## KTlMnO2 in Ama2
PBE+U results
volume per atom: 19.8 Å³ per atom

## Ba2LaTaO6 in R-3, -0.75% uniaxial strain parallel to [0001]
HSE06@PBE results
calculated Eg^dir: 5.510 eV

## ScB2N3 in Cm
LDA results
volume per atom: 9.8 Å³ per atom

## Ge2SiN4 in Pm
HSE06@PBE results
calculated Eg^dir: 4.406 eV

## Ba2LaNbO6 in C2/m, ε_biax = -2% in the (001) plane
PBE results
calculated Eg^dir: 3.191 eV

## CoTi in Pm-3m, lattice parameters set to CoFe values
EAM (force field) results
shear modulus (VRH average): 88.15 GPa
Young's modulus (Voigt–Reuss–Hill average): 243.9 GPa
elastic modulus C11: 382.4 GPa
elastic modulus C12: 332.0 GPa
elastic modulus C44: 189.4 GPa
ν_VRH: 0.384
experiment: unstrained CoTi (Pm-3m): shear modulus 54 GPa, Young's modulus 143 GPa, C11 203 GPa (rectangular parallelepiped resonance), C12 129 GPa (rectangular parallelepiped resonance), C44 68 GPa (rectangular parallelepiped resonance)

## Ni3AgCu2Sn2 in Cmmm
PET-OMat-S (machine-learned potential) results
volume per atom: 14.3 Å³ per atom

## ZrTi3O8 in C222, ε_biax = +2.4% in the (010) plane
PW91 results
remark: doubtful
direction-averaged hole mass mh (harmonic mean): 2.190 m_0

## Lu2Pd2Si in P4/mbm
PET-OMat-S (machine-learned potential) results
volume per atom: 19.6 Å³ per atom

## Li2AuSn in F-43m, 4.5 GPa
PBEsol results
a-axis length: 6.326 angstrom
ρ: 8.648 g/cm^3
mean NN distance: 2.739 angstrom
min. Au–1NN distance: 2.739 angstrom
distance from Au to its farthest first-shell neighbor: 2.739 angstrom
(V − V0)/V0: -5.725 %
experiment: Li2AuSn (F-43m) at ambient pressure: a = 6.438 Å (diffraction)

## CoPtNi in I4mm
PBE results
a-axis length: 2.663 angstrom
c: 10.71 angstrom
ρ: 13.67 g/cm^3
mean NN distance: 2.531 angstrom

## WSTe, sheet, -1% biaxial strain in its plane
PET-MAD-S 1.6+D3(BJ) (machine-learned potential) results
remark: without LO-TO splitting
highest Γ-point phonon frequency: 386 1/cm